Calculated properties

r²SCAN+rVV10 predicts that EuY2O4 (space group Fd-3m) has a crystallographic density D$_{x}$ of 5.73 g/cm3, an energy relative to competing phases of 37 meV/atom and an E$_{coh}$ of 6.87 eV/atom.

a search for surface states (r²SCAN+rVV10, from the crystal's gap and with no slab) gives Hg8Te7S (space group F-43m) (remark: with no slab calculated) a theoretical band gap of the surface at the semilocal level of 0.00 eV.

r2SCAN gives CaCN$_{2}$ (space group R-3m, No. 166) an average volume per atom of 14 Å³ per atom. In the lab, it shows a volume of 14.54 Å³/atom (diffraction).

PBEsol predicts that InAg$_{6}$Sr$_{2}$ (space group P-3m1, No. 164) has a bulk modulus B$_{0}$ of 63 GPa.

r2SCAN gives Sc2Ir3Si4 (space group Cmce) an average volume per atom of 15 Å³ per atom.

HSE06 predicts that TeSO$_{4}$ (space group Cc, No. 9) has a theoretical E$_{g}$^dir of 4.65 eV, a theoretical band gap with SOC of 4.13 eV, a crystallographic density D$_{x}$ of 3.97 g/cm3 and an energy relative to competing phases of 95 meV/atom.

r²SCAN+rVV10 predicts that Tb$_{5}$Se$_{6}$ (space group C2/m, No. 12) (remark: 4f moments left out) has a magnetic moment of 0.0 Bohr magnetons per atom.

r2SCAN gives TiLu$_{2}$O$_{5}$ (space group Cmcm, No. 63) an electronic dielectric permittivity ε$_{el}$ (r2SCAN meta-GGA) of 4.18.

r2SCAN gives the (110) surface of GdCdIn2 (space group Cmcm) a vacuum work function of 4.0 eV.

HSE06 predicts that ZnBaP$_{2}$O$_{7}$ (space group P-1, No. 2) has a theoretical E$_{g}$^dir of 6.51 eV.

r2SCAN gives a (10-10)-oriented surface of Ga$_{4}$Ni$_{2}$Lu$_{3}$ (space group P-6, No. 174) (no spin) an E$_{surf}$ of 1.6 J/m2.

HSE06, as a correction to r²SCAN+rVV10 predicts that a (001)-oriented surface of Pb$_{2}$BrClF$_{2}$ (space group P4/nmm, No. 129) has an IP (HSE06) of 7.73 eV and an EA (HSE06) of 3.97 eV.

r²SCAN+rVV10 predicts that a (0001)-oriented surface of MnAs$_{2}$O$_{6}$ (space group P-31m, No. 162) has an E$_{surf}$ of 1.1 J/m2.

r²SCAN+rVV10 gives SnPb$_{3}$Se$_{4}$ (space group Pm-3m, No. 221) a ΔH$_{f}$ of -0.6 eV/atom.

r2SCAN gives Al$_{31}$BiN$_{32}$ (space group P-43m, No. 215) a bulk modulus B$_{0}$ of 203 GPa.

r²SCAN+rVV10 predicts that ZrSi$_{2}$O$_{6}$ (space group C2/c, No. 15) has an elongation of the Wulff shape of 1.2, a degree of flatness of the equilibrium particle shape of 1.044, a percentage of total facet area from the dominant form in the equilibrium morphology of 44 %, a mean surface energy of the equilibrium morphology of 1.13 J/m2, a formation energy of a 5-nanometer particle of -3.142 eV/atom and an ECS sphericity of 0.86.